Calculated properties

A neutral F vacancy in Pb2F2ClBr (P4mm) (24-atom cell) was studied in PBEsol, where its calculated widest gap in the density of states around EF equals 2.101 eV and its calculated HOMO-LUMO gap equals 0.033 eV.

A two-dimensional structure of ZrS2 (zirconium disulphide) (at an in-plane biaxial strain of -0.75%) was studied in PBEsol, where its calculated widest gap in the density of states around EF equals 0.935 eV and its calculated HOMO-LUMO gap equals 0.935 eV.

Cd_Na (9-fold site) in Na3As-type trisodium antimonide (on 1 of 18 sublattice sites) was studied in PBE, where its calculated widest gap in the density of states around EF equals 0.279 eV and its calculated HOMO-LUMO gap equals 0.000 eV. Experimentally, undoped Na3Sb (α, P63/mmc) has a band gap of 1.1 eV.

Within PBE, Pb2ZrTiO6 (lead zirconate titanate 50/50) (P4mm, No. 99) is found to have a calculated widest gap in the density of states around EF of 1.847 eV and a calculated HOMO-LUMO gap of 1.847 eV.

Within PBEsol, SnSi2O6 (C2, No. 5) is found to have a calculated widest gap in the density of states around EF of 3.318 eV and a calculated HOMO-LUMO gap of 3.318 eV.

Ge3Si7 (Cm) was studied in PBE, where its calculated widest gap in the density of states around EF equals 0.531 eV and its calculated HOMO-LUMO gap equals 0.531 eV. When Si0.70Ge0.30 (alloy, amorphous) is measured, the optical gap is 1.5 eV (film, hydrogenated (a-Si1-xGex:H)).

Within PBE, neutral In_Ga in InGaAl2N4 (Pm, No. 6) (32-atom supercell) is found to have a calculated widest gap in the density of states around EF of 1.916 eV and a calculated HOMO-LUMO gap of 1.916 eV.

La substituting for Ba in rhombohedral BaTiO3 (R3m) (under -1% of biaxial strain in the (0001) plane, 1 in 7) was studied in WC, where its calculated widest gap in the density of states around EF equals 2.119 eV and its calculated HOMO-LUMO gap equals 0.000 eV. In the lab, undoped BaTiO3 (P4mm) shows a band gap of 3.4 eV.

Pb_Al (site 2 of 2) in InGaAl2O6 (R3, No. 146) (on 1 of 8 sublattice sites) was studied in r²SCAN, where its calculated widest gap in the density of states around EF equals 1.557 eV and its calculated HOMO-LUMO gap equals 0.225 eV.

In3Ga2Al3N8 (P3m1, No. 156) was studied in PBEsol, where its calculated widest gap in the density of states around EF equals 0.366 eV and its calculated HOMO-LUMO gap equals 0.366 eV.

Neutral V_S (next to 3 W) in ordered Mo0.5W0.5S2 (P-6m2, No. 187) (-1% biaxial strain in the (0001) plane, 24-atom supercell) was studied in PBE0, where its calculated widest gap in the density of states around EF equals 1.923 eV and its calculated HOMO-LUMO gap equals 1.923 eV. Experiment gives undoped Mo0.5W0.5S2 (alloy, P63/mmc) a band gap of 1.4 eV (photoluminescence at ambient conditions).

Within SCAN, S_N (next to 4 In, 1 Sc and 1 Y) in Y2ScInN4 (P4mm, No. 99) (on 1 of 16 sublattice sites) is found to have a calculated widest gap in the density of states around EF of 0.858 eV and a calculated HOMO-LUMO gap of 0.000 eV.

ordered Hf0.75Zr0.25O2 (I-42m, No. 121) was studied in r²SCAN, where its calculated widest gap in the density of states around EF equals 4.976 eV and its calculated HOMO-LUMO gap equals 4.976 eV.

AlF3 (Pm-3m) was studied in HSE06@PBE, where its calculated widest gap in the density of states around EF equals 10.07 eV and its calculated HOMO-LUMO gap equals 10.07 eV. When AlF3 (R-3c) is measured, the band gap is 11.0 eV (approximate value).

As_Se in MoSSe (P-3m1, No. 164) (on 1 of 8 sublattice sites) was studied in PBE+D3(BJ), where its calculated widest gap in the density of states around EF equals 0.442 eV and its calculated HOMO-LUMO gap equals 0.000 eV. In the lab, MoSSe (P3m1) shows a band gap of 1.96 eV (film, 1 layer, 13 K, scanning tunnelling spectroscopy).

HfZrTi2O8 (Cm, No. 8) was studied in r2SCAN+D3(BJ)-ATM, where its calculated widest gap in the density of states around EF equals 3.209 eV and its calculated HOMO-LUMO gap equals 3.209 eV.